DFT results

## InZn2Sb2 (P-3m1, trigonal)
r2SCAN results
lattice constant a: 4.362 Å
lattice constant c: 7.598 Å
density: 6.486 g/cm³
mean distance to the nearest neighbour: 2.812 Å

## rock-salt TiC (Fm-3m)
r2SCAN results
lattice constant a: 4.328 Å
density: 4.907 g/cm³
mean distance to the nearest neighbour: 2.164 Å
measured: a = 4.328 Å (face-centred cubic), density = 4.91 g/cm³ (cubic fcc)

## Ga2ZnHf (C2/m, monoclinic)
r2SCAN results
lattice constant a: 5.710 Å
lattice constant b: 5.702 Å
lattice constant c: 3.968 Å
density: 9.852 g/cm³
mean distance to the nearest neighbour: 2.824 Å
mean distance from Zn to its 12 nearest neighbours: 2.838 Å

## AsOF (Cc, monoclinic)
rVV10 results
remark: doubtful
lattice constant a: 4.520 Å
mean distance to the nearest neighbour: 1.823 Å
mean distance from As to its 3 nearest neighbours: 1.832 Å

## CuAgF6 (R-3, rhombohedral)
r2SCAN results
remark: doubtful
lattice constant a: 5.025 Å
lattice constant c: 13.69 Å

## W2SO5 (P4mm), +1% biaxial strain in the (110) plane
HSE06 results
lattice constant a: 5.193 Å
density: 5.090 g/cm³
mean distance to the nearest neighbour: 1.865 Å
longest distance from W to its first shell of neighbours: 2.102 Å
strain normal to the (110) plane: 0.097 %

## Sn4Mn (Fmmm, orthorhombic)
PBEsol results
lattice constant a: 6.235 Å
lattice constant b: 6.264 Å
lattice constant c: 12.16 Å
density: 7.405 g/cm³
mean distance to the nearest neighbour: 2.711 Å

## CuAu (P-6m2, hexagonal)
r2SCAN results
lattice constant a: 2.837 Å
lattice constant c: 4.275 Å
density: 14.52 g/cm³
mean distance to the nearest neighbour: 2.693 Å
measured: CuAu (tetra-auricupride, P4/mmm): density = 15.03 g/cm³

## MgPd2Zn (P4/mmm)
r2SCAN results
lattice constant a: 2.962 Å
lattice constant c: 6.745 Å
density: 8.492 g/cm³
mean distance to the nearest neighbour: 2.659 Å

## copper aluminium ditelluride (Pm, monoclinic), at p = 2 GPa
r2SCAN+D3(BJ) results
lattice constant a: 4.039 Å
lattice constant b: 4.036 Å
lattice constant c: 5.987 Å
density: 5.884 g/cm³
mean distance to the nearest neighbour: 2.622 Å
shortest distance from Al to its first shell of neighbours: 2.624 Å
measured: CuAlTe2 (chalcopyrite, I-42d) at ambient pressure: density = 5.5 g/cm³

## anatase (titanium(IV) oxide), under uniaxial strain of +0.5% in the [110] direction
r2SCAN results
lattice constant a: 3.792 Å
lattice constant c: 9.571 Å
density: 3.855 g/cm³
mean distance to the nearest neighbour: 1.939 Å
shortest distance from O to its first shell of neighbours: 1.939 Å
longest distance from O to its first shell of neighbours: 1.987 Å
measured: unstrained TiO2 (anatase, I41/amd): a = 3.784, c = 9.515 Å, density = 3.79 g/cm³ (single crystal)

## BaZnO2 (Cmcm), +2% biaxial strain in the (010) plane
r2SCAN results
lattice constant a: 3.547 Å
lattice constant b: 11.81 Å
lattice constant c: 6.065 Å
density: 6.135 g/cm³
mean distance to the nearest neighbour: 2.186 Å
shortest distance from Zn to its first shell of neighbours: 1.976 Å